compound & space group & case & measured & theory & remark & result \\
\hline
orthorhombic zinc silicon nitride & Pna2$_{1}$ & carriers: electrons & - & HSE06 with spin-orbit coupling where it matters, at 300 K & - & HSE06 electron DOS mass 0.35 mₑ \\
PrRhGe & Pnma & - & - & DFT (r2SCAN) & 4f moments left out & net magnetization 0.0 μB/atom \\
InTi$_{3}$Se$_{6}$ & Cm & - & - & r²SCAN+rVV10 & - & theoretical density 4.86 g/cm^3; E$_{hull}$ (compound itself excluded from the hull) 45 meV/atom; E$_{coh}$ per atom 4.53 eV atom⁻¹; electronic density of states at the Fermi level N(E$_{F}$) 0.40 per eV per atom \\
SrCa(O$_{2}$)$_{2}$ & C2 & - & - & DFT (r2SCAN) & - & theoretical density 3.83 g/cm^3; E$_{hull}$ (compound itself excluded from the hull) 18 meV/atom; E$_{coh}$ per atom 4.65 eV atom⁻¹ \\
HfZr3N4 & Pm-3m & spin-orbit: if heavy & - & the Boltzmann equation for a metal (on r²SCAN's electron-phonon coupling, with PBEsol's spin-orbit correction) & - & ρ$_{ph}$(300 K) from r2SCAN with any SOC correction 14.91 μΩ-cm; ρ$_{ph}$(300 K) along the best-conducting direction (r2SCAN, SOC-corrected where applicable) 14.91 μΩ-cm; r2SCAN electrical resistivity anisotropy ratio (max/min, including any SOC correction) 1.00; r2SCAN electron mean free path at 300 K, including any spin-orbit correction 4.7 nm; electron transport relaxation time τ$_{tr}$ at 300 K (Drude model, r2SCAN, incl. any SOC correction) 4.2 fs; line resistivity at 8 nm linewidth and 300 K (square cross-section, r2SCAN with any spin-orbit coupling correction) 21.3 μΩ-cm \\
ZrGeTe$_{4}$ & Cmc2$_{1}$ & - & - & HSE06, with r²SCAN's spin-orbit correction & - & calculated bandgap of the photodiode absorber 0.65 eV \\
Pb2Bi2Te4S & P-3m1 & - & - & HSE06+D3 & - & net magnetization 0.0 μB/atom \\
Ga$_{4}$Te & I4/m & - & - & the RPA on the rivals' mixture (on r²SCAN's orbitals) & - & energy above the mixture of competing phases (RPA) 274 meV/atom \\
Ca3Nb2O8 & R-3m & - & - & DFT (r2SCAN) & - & ΔE$_{f}$ -3.1 eV atom⁻¹ \\
Ta$_{4}$BS$_{5}$ & C2/m & - & - & DFT (r2SCAN) & - & cell volume per atom 18 Å3/atom \\
In2AlN3 & Cm & - & - & hybrid DFT (HSE06) & - & calculated E$_{g}$ 1.6 eV \\
Cd$_{3}$BeTe$_{4}$ & P$\bar{4}$3m & - & - & perturbation theory (r²SCAN) & - & high-frequency dielectric constant used as input to AMSET 7.4 \\
AgCu$_{2}$SbTe$_{4}$ & I$\bar{4}$ & - & - & HSEsol & - & ΔE$_{f}$ -0.1 eV atom⁻¹ \\
DyICl$_{2}$ & Cmcm & - & - & r²SCAN+rVV10 & 4f levels left out & calculated E$_{g}$ 2.9 eV \\
CaAl2O4 & Fd-3m & (100) surface, another cut & - & DFT (r2SCAN) & may be polar & surface energy 1.8 J m⁻² \\
NaTa$_{3}$N$_{5}$ & Cmcm & (110)-oriented surface & - & DFT (r2SCAN) & - & surface energy 1.2 J m⁻² \\
BaAu$_{2}$GeSe$_{4}$ & I222 & - & - & an independent-particle absorption spectrum (r²SCAN, shifted to HSE06's gap) & - & calculated absorption onset offset E$_{onset}$ − E$_{g}$ 0.97 eV; birefringence at a wavelength of 589 nm 0.274; real part of the complex refractive index at 589 nm 2.92 \\
HfTe & P4/nmm & - & - & r²SCAN+rVV10 & - & modulus of rigidity 38 GPa; Young's modulus E 92 GPa \\
Mg$_{2}$ZnTe$_{3}$ & Cc & - & - & phonons at Γ and the response to a field (r²SCAN+rVV10) & - & ε$_{s}$ (AMSET input) 8.2; effective polar-optical-phonon (POP) energy 31 meV \\
palmierite-type barium orthovanadate & - & - & band gap 3.8 eV (powder, diffuse reflectance) & hybrid DFT (HSE06) & - & calculated lowest direct bandgap 5.55 eV \\
CaNdB$_{12}$ & Fm$\bar{3}$m & - & - & DFT (r2SCAN) & - & 633 nm reflectivity contrast between light polarizations 0 points; mean imaginary relative permittivity ε″ due to interband transitions in the 800–2500 nm range 9.0; ⟨σ$_{abs}$⟩/V over the 700–1350 nm band for a small sphere in H₂O 22.3 μm² per μm³; ⟨σ$_{abs}$⟩/V over the 400–700 nm band for a small sphere in H₂O 4.7 μm² per μm³ \\
AgZn2InTe4 & I-42m & - & - & hybrid DFT (HSE06) & - & smallest HSE06 direct gap between the first and second conduction bands near the band edge (up to 5 eV) 1.31 eV \\
HoPt$_{7}$Si$_{2}$ & I4/mmm & - & - & r²SCAN with the coupling to phonons & - & r2SCAN Sommerfeld coefficient 7.24 mJ/(mol K²) \\
Li$_{4}$Sr$_{3}$Si$_{2}$N$_{6}$ & C2/m & - & - & hybrid DFT (HSE06) & - & calculated lowest direct bandgap 3.23 eV; calculated fundamental gap including spin–orbit effects 3.21 eV \\
ScPd4Al3 & R-3m & - & - & r²SCAN, with independent particles & - & optical constant k of the film at 365 nm 1.90; n$_{film}$(365 nm) 2.16 \\
Bi14MoO24 & P1 & - & - & a calculation of effective masses (r²SCAN on HSE06's structure, without spin-orbit coupling) & - & electron DOS mass 1.42 mₑ; hole DOS mass 8.12 mₑ; ⟨m$_{h}$*⟩ 8.23 mₑ; smallest splitting between the lowest and next conduction bands near the conduction band minimum 0.18 eV; electron effective mass in the lightest direction 0.79 mₑ; largest principal value of the conduction-band effective mass tensor 2.18 mₑ \\
BaCa$_{2}$MgSi$_{2}$O$_{8}$ & P$\bar{3}$ & - & - & DFT (r2SCAN) & - & κ$_{L}$ along a at 300 K (BTE, r2SCAN) 3.11 W/(m·K); lattice thermal cond. κ$_{latt}$ ∥ b (T = 300 K, r2SCAN, Boltzmann eq.) 3.11 W/(m·K); c-axis κ$_{lat}$ at 300 K from first-principles Boltzmann transport (r²SCAN) 3.67 W/(m·K); phonon mean free path at 50% cumulative lattice thermal conductivity at 300 K (BTE, r2SCAN) 10.8 nm; Tr(κ$_{L}$)/3 of the isotopically pure material at 300 K (BTE, r2SCAN functional) 3.33 W/(m·K); four-phonon scattering fraction for heat-carrying modes at 300 K from the Boltzmann transport equation with r2SCAN 14.7 % \\
SrLa3Te4 & Cmmm & wavelength: 633, thickness: 10 & - & PBEsol, for the best-conducting or the mean polarisation & above a zero of ε1 at 1.46 eV that is too damped to count & lowest plasmon energy for the electric field along the most conductive direction or averaged over directions 9.99 eV \\
Heusler ScNi$_{2}$Ga & - & - & - & DFT (r2SCAN) & - & r2SCAN plasma frequency 5.39 eV; r2SCAN resistivity of a square wire of width 8 nm at 300 K 26.4 μΩ-cm; r2SCAN electron-phonon resistivity at 77 K in the Ziman approximation 3.79 μΩ-cm; Drude relaxation time at 300 K (r2SCAN) 8.5 fs; temperature coefficient of the phonon-limited resistivity at 300 K 0.351 % per K; resistivity ratio of the least conductive to the most conductive direction at the r2SCAN level 1.00 \\
Ni$_{4}$SiB & Pnma & - & - & DFT (r2SCAN) & - & modulus of rigidity 79 GPa; Young's modulus E 214 GPa \\
C$_{6}$H$_{2}$F$_{4}$ (tetrafluorobenzene) & P2$_{1}$/c & - & - & r²SCAN+D4 & - & K$_{0}$ 10 GPa \\
Pt$_{12}$Si$_{5}$ & I4/m & (110)-oriented surface & - & DFT (r2SCAN) & - & work function φ 5.1 eV \\